DFT results

In the lab, Fe0.4Ni0.6 (alloy, Fm-3m) shows a saturation moment per atom of 1.5 μB (magnetisation). We ran DFT (r2SCAN) on Fe2Ni3 in No. 166 and found that its volume magnetization μ0M is 1.64 T and its spin polarization of the density of states at the Fermi level is -66 %. When CaMg2Co9 in No. 166 is calculated with DFT (r2SCAN), the volume magnetization μ0M is 1.06 T and the spin polarization of the density of states at the Fermi level is -60 %. When Ni4Pt2Ge in No. 1 is calculated with DFT (r2SCAN), the volume magnetization μ0M is 0.33 T and the spin polarization of the density of states at the Fermi level is -52 %. When PbUCl6 in No. 163 is calculated with r2SCAN+U, the volume magnetization μ0M is 0.092 T. When Ti8FeRh3 in No. 123 is calculated with DFT (r2SCAN), the volume magnetization μ0M is 0.010 T and the spin polarization of the density of states at the Fermi level is -6 %. When Ba6Au2Al in No. 71 is calculated with DFT (r2SCAN), the volume magnetization μ0M is 0.008 T and the spin polarization of the density of states at the Fermi level is -8 %. We ran DFT (r2SCAN) on Fe3Pt3Cu2 in No. 71 and found that its volume magnetization μ0M is 1.13 T and its spin polarization of the density of states at the Fermi level is -29 %. When Fe5Zn2B2 in No. 64 is calculated with DFT (r2SCAN), the volume magnetization μ0M is 1.32 T and the spin polarization of the density of states at the Fermi level is -33 %. When MnPuF6 in No. 225 is calculated with r2SCAN+U, the volume magnetization μ0M is 0.69 T. When SrCuVSe3 in No. 11 is calculated with DFT (r2SCAN), the volume magnetization μ0M is 0.18 T and the spin polarization of the density of states at the Fermi level is 100 %. We ran DFT (r2SCAN) on AcCd in Pm-3m and found that its volume magnetization μ0M is 0.044 T and its spin polarization of the density of states at the Fermi level is 29 %. When AgNiSe2 in No. 166 is calculated with DFT (r2SCAN), the volume magnetization μ0M is 0.15 T and the spin polarization of the density of states at the Fermi level is 54 %. When MgNi2O4 in No. 57 is calculated with r2SCAN+U, the volume magnetization μ0M is 0.37 T. We ran DFT (r2SCAN) on ScRuPdSn in No. 216 and found that its volume magnetization μ0M is 0.027 T and its spin polarization of the density of states at the Fermi level is -6 %. We ran r2SCAN+rVV10 on GaNpCl4 in R-3m and found that its volume magnetization μ0M is 0.28 T. We ran r2SCAN+U+rVV10 on Na3Li3CrBr8 in C2/m and found that its volume magnetization μ0M is 0.13 T. When C24H36N2NiO8 in No. 1 is calculated with r2SCAN+rVV10, the volume magnetization μ0M is 0.038 T. We ran DFT (r2SCAN) on Cr2NiRh6 in No. 12 and found that its volume magnetization μ0M is 0.20 T and its spin polarization of the density of states at the Fermi level is 35 %. When Ba6Au3Ge in P21/m is calculated with DFT (r2SCAN), the volume magnetization μ0M is 0.011 T and the spin polarization of the density of states at the Fermi level is -1 %. We ran r2SCAN+U on CsTlNpF6 in P312 and found that its volume magnetization μ0M is 0.15 T. When CrPt9Sn2 in P4/mmm is calculated with DFT (r2SCAN), the volume magnetization μ0M is 0.20 T and the spin polarization of the density of states at the Fermi level is 51 %. We ran DFT (r2SCAN) on MnCu4Al in No. 65 and found that its volume magnetization μ0M is 0.60 T and its spin polarization of the density of states at the Fermi level is 13 %. We ran DFT (r2SCAN) on Fe2IrSi in No. 71 and found that its volume magnetization μ0M is 1.30 T and its spin polarization of the density of states at the Fermi level is -26 %. When K2TlUBr6 in No. 12 is calculated with r2SCAN+U, the volume magnetization μ0M is 0.087 T.